Crystal, Symmetry, System, experiment, Theory, Remark, Result
LiYbS2 (lithium ytterbium sulfide), No. 166, -, -, GGA-PBEsol, -, elastic Debye temperature 321.4 K
Co2Te (cobalt telluride), No. 63, -, -, HISS, -, largest spin moment on one atom 2.221 μB
NbWB2 (niobium tungsten boride), No. 38, -, -, GGA-PBEsol, doubtful: it relaxed to a cell whose proportions differ from the given one's by over 8%, volume 10.7 Å³/atom
CsCuF6 (cesium copper fluoride), No. 148, +1% isotropic strain within the (10-10) plane, -, HSE, -, calculated band gap 2.88 eV
Sr6As3P, Cm, -, -, GGA-PBEsol, -, formation energy -1.08 eV/atom
Hg2Zn3Se5 (mercury zinc selenide), No. 160, -, -, SevenNet-0 (machine-learned potential), -, lowest optical phonon at the zone centre (negative if imaginary) 17.31 cm⁻¹
Sc2InGa2N5 (scandium indium gallium nitride), No. 160, at p = 1.5 GPa, -, DFT-LDA, -, calculated band gap 0.67 eV
K2RuF6, P-3m1, -, -, optB88-vdW+SOC, -, "density of states within about 0.2 eV of the Fermi level 0.762 states/eV per atom; largest spin moment on one atom 1.503 μB; largest orbital moment on one atom, in size 0.252 μB"
YAlSi2 (yttrium aluminum silicide), No. 164, -, -, GGA-PBEsol, -, volume 19.2 Å³/atom
2H-CuAlO2, -, +1.5% isotropic strain within the (10-10) plane, -, WC, -, calculated smallest direct gap 2.427 eV
SrZrTi2O7 (strontium zirconium titanium oxide), No. 5, -, -, r²SCAN, -, hole mass (harmonic mean over directions) 3.193 m_e
MoW3S7Te, No. 156, -, -, HSE06+D3(BJ), -, calculated band gap 0.78 eV
GdNiSb2 (gadolinium nickel antimonide), No. 129, -, -, r²SCAN, doubtful: it includes the strain energy of another functional's geometry, formation energy -0.74 eV/atom
PbSnO3 (lead tin oxide), No. 12, -, PbSnO3 (Fd-3m): volume 15.39 Å³/atom (diffraction), r2SCAN+rVV10, -, volume 15.2 Å³/atom
Nb3Fe8Zn intermetallic, No. 156, -, -, GGA-PBEsol, not the ground state, net magnetic moment 0.52 μB/atom
C8H6O4S2W, No. 2, -, -, optB86b-vdW, -, mean electron effective mass 3.25 m_e